DFT results

We ran r²SCAN+rVV10 on HgAg2GeTe3S (Cm, No. 8) and found that its modulus of rigidity is 12 GPa and its Young's modulus is 32 GPa.
We ran r²SCAN+rVV10 on LaRhC2 (P41) and found that its modulus of rigidity is 59 GPa and its Young's modulus is 157 GPa.
When In2LiGeSb (R3m, No. 160) is calculated with r²SCAN+rVV10, the modulus of rigidity is 28 GPa and the Young's modulus is 71 GPa.
When K7Pd6Se12I (R3m) is calculated with r2SCAN meta-GGA, the modulus of rigidity is 12 GPa and the Young's modulus is 31 GPa.
We ran r2SCAN meta-GGA on Co25Ta4 (I-43m, No. 217) and found that its modulus of rigidity is 88 GPa and its Young's modulus is 233 GPa.
When Sr2Ba2AsPH2 (P21, No. 4) is calculated with r²SCAN+rVV10, the modulus of rigidity is 21 GPa and the Young's modulus is 51 GPa.
We ran r2SCAN meta-GGA on Ca3Sc4O8 (Cmcm) and found that its modulus of rigidity is 88 GPa and its Young's modulus is 220 GPa.
We ran r2SCAN meta-GGA on AlTi2C MAX phase (P63/mmc, No. 194) and found that its modulus of rigidity is 124 GPa and its Young's modulus is 289 GPa. Experiment gives AlTi2C (P63/mmc) a shear modulus of 118.8 GPa (300 K, resonant ultrasound spectroscopy) and a Young's modulus of 277.6 GPa (polycrystal, 298 K, resonant ultrasound spectroscopy).
We ran r²SCAN+U on KAgV2Te2O12 (Cc) and found that its modulus of rigidity is 65 GPa and its Young's modulus is 163 GPa.
When MoTiN2 (P63/mmc, No. 194) is calculated with r2SCAN meta-GGA, the modulus of rigidity is 138 GPa and the Young's modulus is 363 GPa.
When mercury polonide (Pnnm, No. 58) is calculated with r²SCAN+rVV10, the modulus of rigidity is 8 GPa and the Young's modulus is 21 GPa.
When Ta2Zr2HfO11 (Pnna, No. 52) is calculated with r2SCAN meta-GGA, the modulus of rigidity is 69 GPa and the Young's modulus is 180 GPa.